Q: What does r2SCAN give for half-Heusler MgAuSn?
A: The computed E_gap is 0.00 eV.

In the lab, unstrained PdSe2 (layered pentagonal, Pbca) shows a band gap of 0.5 eV (optical transmission and reflection).
Q: What does r2SCAN+rVV10 give for PdSe2 (Pa-3) (+3% biaxial strain in the (010) plane, other dimensions held)?
A: The computed E_gap is 0.00 eV.

As measured, CdO (Fm-3m) has an optical gap of 2.5 eV (direct).
Task: estimate the PBE+SOC result for wurtzite CdO.
Answer: computed E_gap 0.00 eV

Measurements on SiC (4H, P63mc) at ambient pressure find a band gap of 3.26 eV (below 5 K).
Task: estimate the GW (G0W0@PBE) result for 4H-SiC (at 3 gigapascals).
Answer: computed E_gap 3.08 eV

Task: estimate the PBE result for cubic AgReS4 (#227).
Answer: computed E_gap 1.34 eV

Task: estimate the PBEsol result for Zr3Nb3C4 (P3m1) (at 5 GPa).
Answer: computed E_gap 0.00 eV

Measurements on TaP (I41md) find a band gap of 0 eV (metallic, no gap).
Task: estimate the HSE03 result for tetragonal TaP (#109).
Answer: computed E_gap 0.00 eV

Task: estimate the PBE result for hexagonal CsInO2 (#194) (at 8 gigapascals).
Answer: computed E_gap 2.21 eV

Q: What does TPSS give for rhombohedral Hf4VCN4 (#160)?
A: The computed E_gap is 0.00 eV.

As measured, GaAl2N3 (alloy, P63mc) has a band gap of 4.87 eV (film, optical transmittance and reflectance).
Q: What does LDA give for GaAl2N3 (Immm) (+1.6% uniaxial strain along [100], other dimensions held)?
A: The computed E_gap is 2.54 eV.

Q: What does r2SCAN give for a sheet of Zr2SSe2Te (+2% biaxial strain in its plane)?
A: The computed E_gap is 0.19 eV.

Q: What does rSCAN give for trigonal GaAl2PAs2 (#156) (+2.25% (0001) biaxial strain, out-of-plane dimension fixed)?
A: The computed E_gap is 1.29 eV.

Q: What does HSE06@PBE give for thortveitite-type Mg2As2O7 (uniaxial [100] strain of +2%)?
A: The computed E_gap is 4.91 eV.

Q: What does PBE give for M'-type DyTaO4 (remark: doubtful)?
A: The computed E_gap is 0.34 eV.

Task: estimate the r2SCAN result for orthorhombic GaCl2 (#52) (-1.5% (001) biaxial strain).
Answer: computed E_gap 3.78 eV

Q: What does PBE give for tetragonal Sc4InN5 (#139)?
A: The computed E_gap is 0.21 eV.